Computed values

crystal  symmetry  system  experimental value  theory  result
LuIn2  P6/mmm  -  -  PBEsol+D3(BJ)  density of states within about 0.4 eV of the Fermi level 0.391 states/eV per atom
monoclinic Mn<sub>16</sub>PbGe  C2/m  -  -  r2SCAN  density of states within about 0.4 eV of the Fermi level 1.081 states/eV per atom
Ag5Al6  Immm  at 1.5 GPa  -  MS0  density of states within about 0.4 eV of the Fermi level 0.302 states/eV per atom
CrAu3  P63/mmc  spins 90° spiral  -  optB86b-vdW  density of states within about 0.4 eV of the Fermi level 0.467 states/eV per atom; largest spin moment on one atom 3.702 μB; energy relative to the parallel start -76.52 meV per Cr atom
Sn3Bi2Se3Te3  C2/m  -  -  HSE06  density of states within about 0.4 eV of the Fermi level 0.205 states/eV per atom
TaWN2  P-3m1  -  -  revTPSS  density of states within about 0.4 eV of the Fermi level 0.361 states/eV per atom
Ca7In3O2  Cmmm  -  -  PBEsol  density of states within about 0.4 eV of the Fermi level 0.351 states/eV per atom
trigonal ZrSn<sub>3</sub>S<sub>6</sub>Te<sub>2</sub>  P3m1  -  -  r2SCAN+D3(BJ)  density of states within about 0.4 eV of the Fermi level 0.188 states/eV per atom
monoclinic Sn<sub>3</sub>Ge<sub>7</sub>Si<sub>2</sub>  Cm  +2% equibiaxial strain in (010)  -  SCAN  density of states within about 0.4 eV of the Fermi level 0.143 states/eV per atom
Mn2Ga5  P4/mbm  -4.5% biaxial strain in the (001) plane, other dimensions held  unstrained Mn2Ga5 (P4/mbm): ordered moment = 1.777 μB (for Mn, neutron diffraction)  PBEsol  density of states within about 0.4 eV of the Fermi level 0.484 states/eV per atom; spin polarisation near the Fermi level -25.19 %; largest spin moment on one atom 1.861 μB; energy relative to the unstrained cell 64.00 meV/atom; mean in-plane stress, positive in tension -17.80 GPa
tetragonal Ti<sub>8</sub>Fe<sub>3</sub>Ag  P4/mmm  -  -  LDA  density of states within about 0.4 eV of the Fermi level 0.942 states/eV per atom
monoclinic C<sub>4</sub>H<sub>2</sub>N<sub>2</sub>Te<sub>4</sub>  P2<sub>1</sub>/c  at a pressure of 4.5 GPa  -  r2SCAN-L  density of states within about 0.4 eV of the Fermi level 0.317 states/eV per atom